DFT results

Within PBEsol, L21 Ni₂MnGa is found to have a magnetization M of 0.99 Bohr magnetons per atom. Experiment gives it a saturation moment per atom of 1.04 μB (L21, spontaneous magnetisation at 4.2 or 5 K). Within an estimate of Ce³⁺'s light (PBEsol ΔSCF and a learned potential's force constants, scaled to measurement), LiGdOSe [P4/nmm] is found to have an estimated photon energy of 5d → 4f emission from trivalent cerium of 2.67 eV. Within r2SCAN, Ho₅Pt₄ (001) [Pnma] is found to have a surface formation energy of 1.27 J/m². FrAsS₃ [Immm] was studied in r²SCAN+rVV10, where its calculated energy gap equals 1.65 eV. NaMg₂GaTe₄ [I4̄2m] was studied in r²SCAN+rVV10, where its mean atomic volume equals 33.6 A^3/atom. Within HSE06, SrLa₂Y₂Al₂SiO₁₂ [I4₁/acd] is found to have a calculated Eg (direct) of 5.06 eV, a theoretical density of 5.01 g cm⁻³ and a ΔE vs. competing phases of 41 meV per atom. Within r2SCAN, BaTaSbO₆ [P312] is found to have a theoretical density of 6.26 g cm⁻³, a ΔE vs. competing phases of 42 meV per atom and a cohesion energy of 5.92 eV per atom. Within r2SCAN, Y₂PtSi₆ (001) [Cmce] is found to have a surface formation energy of 1.63 J/m².